Computed values

SnPbSSe, neutral Pb-on-Se antisite defect (Pb_Se) in a sheet, calculated in a cell of 36 atoms by LDA => computed largest Eg near the Fermi energy 0.559 eV, computed HOMO-LUMO gap 0.000 eV
ordered CdTe0.25Se0.75 (P-43m) by HSE06@PBE => computed largest Eg near the Fermi energy 1.280 eV, computed HOMO-LUMO gap 1.280 eV
InGaSeTe (R3m), neutral Te vacancy, under +1% of biaxial strain in the (0001) plane (on the ordered crystal's own axes), 28-atom cell by HSE06@PBE => computed largest Eg near the Fermi energy 0.579 eV, computed HOMO-LUMO gap 0.579 eV
ordered Ge1.5Si1.5N4 (R3), neutral Ge-on-Si antisite defect (Ge_Si), calculated in a cell of 28 atoms by PBEsol => computed largest Eg near the Fermi energy 2.948 eV, computed HOMO-LUMO gap 2.948 eV
Al6PAs5 (Cm), substitutional Sb on the As site (Sb_As) (site 3 of 5), 1/10 substitution by HSE06@PBE => computed largest Eg near the Fermi energy 1.776 eV, computed HOMO-LUMO gap 1.776 eV
AlN (R-3m), neutral vacant N site (Va_N), +0.8% biaxial strain in the (111) plane, 32-atom supercell by HSE06 => computed largest Eg near the Fermi energy 3.644 eV, computed HOMO-LUMO gap 0.000 eV, total magnetization of the cell 1 μB, maximum site-projected spin moment 0.036 μB [experiment: undoped AlN (wurtzite, P63mc): band gap 6.28 eV (300 K)]
AlF3 (Pm-3m) by PBEsol => computed largest Eg near the Fermi energy 7.489 eV, computed HOMO-LUMO gap 7.489 eV [experiment: AlF3 (R-3c): band gap 11.0 eV (approximate value)]
CdScInO4 (R3m) by HSE06 => computed largest Eg near the Fermi energy 2.574 eV, computed HOMO-LUMO gap 2.574 eV
HfSnS4 (P-3m1), substitutional Ti on the Hf site (Ti_Hf), 1/4 substitution by PBE+D3(BJ) => computed largest Eg near the Fermi energy 0.580 eV, computed HOMO-LUMO gap 0.580 eV
stannite-type Cu2ZnSnSe4 by r2SCAN => computed largest Eg near the Fermi energy 0.532 eV, computed HOMO-LUMO gap 0.000 eV [experiment: Cu2ZnSnSe4 (kesterite, I-4): band gap 1.05 eV (direct, at zone centre, diffuse reflectance and transmission)]
InGaPAs (Cm), substitutional Te on the As site (Te_As) (next to 3 Ga and 1 In), x_Te = 25% by r2SCAN => computed largest Eg near the Fermi energy 0.384 eV, computed HOMO-LUMO gap 0.000 eV
bixbyite In2O3, substitutional Sn on the In site (Sn_In) (site 2 of 2), 1/16 substitution by PBEsol => computed largest Eg near the Fermi energy 0.913 eV, computed HOMO-LUMO gap 0.000 eV [experiment: In2O3 (Ia-3): optical gap 3.75 eV (direct, undoped)]
ordered Mg0.75Zn0.25O (Pm-3m), substitutional Cu on the Zn site (Cu_Zn), 1/4 substitution by PBE => computed largest Eg near the Fermi energy 1.036 eV, computed HOMO-LUMO gap 0.000 eV
Ga2AlAs2Sb (Cm), Bi substituting for Sb, 1 in 6 by LAK => computed largest Eg near the Fermi energy 0.920 eV, computed HOMO-LUMO gap 0.920 eV
ordered AlP0.5As0.5 (R3m), neutral P-on-As antisite defect (P_As), +4.5% biaxial strain in the (0001) plane (cubic {111}), 28-atom supercell by PBE0@PBE => computed largest Eg near the Fermi energy 2.538 eV, computed HOMO-LUMO gap 2.538 eV
tsumgallite (HGaO2), substitutional Pb on the Ga site (Pb_Ga), x_Pb = 25% by LAK => computed largest Eg near the Fermi energy 2.487 eV, computed HOMO-LUMO gap 0.000 eV [experiment: HGaO2 (Pnma): band gap 5.27 eV (film)]
YGa2N3 (P3m1), substitutional Al on the Ga site (Al_Ga) (site 2 of 2), 1/8 substitution by r2SCAN => computed largest Eg near the Fermi energy 1.823 eV, computed HOMO-LUMO gap 1.823 eV
NaLiSb2Se4 (Cm) by LAK => computed largest Eg near the Fermi energy 0.295 eV, computed HOMO-LUMO gap 0.295 eV
MgSc2S4 (I41/amd), substitutional Pb on the Sc site (Pb_Sc), 1/8 substitution by LDA => computed largest Eg near the Fermi energy 0.622 eV, computed HOMO-LUMO gap 0.000 eV [experiment: undoped MgSc2S4 (Fd-3m): band gap 3.0 eV (powder, 300 K, optical)]
KH2PO3Te (Cm) by HSE06@PBE => computed largest Eg near the Fermi energy 4.066 eV, computed HOMO-LUMO gap 4.066 eV
Li2ZnOSe (P4/mmm), substitutional Pb on the Li site (Pb_Li), 1/16 substitution by r2SCAN => computed largest Eg near the Fermi energy 0.371 eV, computed HOMO-LUMO gap 0.000 eV
Sc2InN3 (P-3m1), substitutional C on the N site (C_N) (next to 3 In and 3 Sc), 1/12 substitution by PBE => computed largest Eg near the Fermi energy 0.852 eV, computed HOMO-LUMO gap 0.000 eV
Ba3Hf2SnO9 (P4/mmm), substitutional Y on the Ba site (Y_Ba) (site 2 of 2), 1/6 substitution by r2SCAN => computed largest Eg near the Fermi energy 2.631 eV, computed HOMO-LUMO gap 0.000 eV
ordered Sn0.25Ge0.75O2 (P2) by r2SCAN => computed largest Eg near the Fermi energy 2.419 eV, computed HOMO-LUMO gap 2.419 eV